Crystal, Symmetry, System, Method, Remark, Result, expt.
CrRhF6, P-31c, -, MACE-MPA-0 (machine-learned potential), -, Hill shear modulus 42.85 GPa; Hill Young's modulus EH 102.9 GPa; elastic constant C11 98.90 GPa; elastic constant C12 27.98 GPa; elastic constant C13 38.89 GPa; elastic constant C33 109.0 GPa, -
Si5C3, P-4m2, -, TM, -, reflectivity R(λ = 589 nm) 26.15 %; refractive index at 589 nm 2.811; k (589 nm) 0.838; refractive index at 193 nm 1.562; k (193 nm) 2.664, -
Sr2ZnO3, P-3m1, -, SevenNet-0+D3(BJ) (machine-learned potential), -, volume 14.4 Å³ per atom, -
FeNiAg2, P4mm, -, PET-OMat-S (machine-learned potential), -, Hill shear modulus 38.07 GPa; Hill Young's modulus EH 102.6 GPa; elastic constant C11 168.9 GPa; elastic constant C12 68.30 GPa; elastic constant C13 98.21 GPa; elastic constant C33 139.9 GPa, -
Co4Pt5Cu, P4/mmm, +1% biaxial strain in the (001) plane, DFT-LDA, -, "E_strain 2.921 meV/atom; average in-plane normal stress (+ tensile, − compressive) 3.412 GPa", -
BaCoZnAl, R3m, "biaxial ε∥ = +1.5%, (11-20) plane", r2SCAN meta-GGA, -, volume 23.3 Å³ per atom, -
CsSe3, P-1, -, vdW-DF2, -, conduction-band effective mass 1.10 m0, -
V6C3P, R3, -, GGA-PBEsol, -, heat of formation -0.50 eV atom⁻¹, -
HgO, P63mc, -, GGA-PBEsol, -, volume 17.2 Å³ per atom, HgO (Imm2): volume 16.13 Å³/atom (diffraction)
ZrAl6, C2/m, -, GGA-PBEsol, -, volume 17.3 Å³ per atom, -
ZnIn2GeO6, R3, under uniaxial strain of -1.6% in the [0001] direction, MACE-MPA-0+D3(BJ) (machine-learned potential), -, volume 11.3 Å³ per atom, -
MoMnFeAl, F-43m, -, GGA-PBEsol, -, volume 12.1 Å³ per atom, -
Pb2SnZnTe4, P4/mmm, -, rSCAN, -, volume 31.9 Å³ per atom, -
ZrTiSe3Te, Cm, at 4.5 gigapascals, r2SCAN+rVV10, -, lattice constant a 13.45 Å; b-axis length 3.641 Å; c-axis lattice parameter 6.324 Å; mass per unit volume 6.095 g/cm^3; nearest-neighbor distance averaged over all atoms 2.596 Å; shortest Se nearest-neighbour distance 2.533 Å, -
Pd8SbP2, C2/m, +0.75% biaxial strain in the (100) plane, HSE06 hybrid DFT, -, calculated bandgap energy 0.00 eV, -
Rh2NiSe6, C2/m, -, vdW-DF-C09, -, DOS within ~0.2 eV of EF 0.418 states/eV per atom, -
ScNbO4, Cmmm, -, G0W0+BSE, -, electron–hole binding energy of the lowest direct excitonic state 0.583 eV; 589 nm refractive index with excitonic contributions included 2.381, -
InScB2N4, I-42m, -, r2SCAN meta-GGA, doubtful, hole conductivity effective mass (directional harmonic mean) 1.726 m0, -
Al2Si2O7, Fd-3m, -, PET-OMat-S (machine-learned potential), -, wavenumber of the lowest-lying optical phonon at the Brillouin zone centre (negative if imaginary) -191.2 cm-1, -
Mg2Pb3SSe4, R3m, -, DFT-LDA, -, calculated bandgap energy 0.62 eV, -
AuAgPd2In, R3m, fixed AuAgCu2In cell, LDA (VWN), -, DOS within ~0.2 eV of EF 0.388 states/eV per atom, -
Cr2Rh2CoNi, Pm, -, vdW-DF2, -, DOS within ~0.2 eV of EF 1.324 states/eV per atom, -
SnV2S5Te, P3m1, on the lattice of SnMo2S5Te, rev-vdW-DF2, -, net magnetization 0.16 μB per atom, -
Co3Pd5, P4/mmm, -, PET-OMat-S (machine-learned potential), -, elastic constant C44 95.80 GPa; polycrystalline Poisson's ratio ν (Hill average) 0.297; aggregate compressional wave velocity VP 4.856 km/s; isotropic aggregate VS 2.607 km/s; θD from elastic constants 361.2 K, -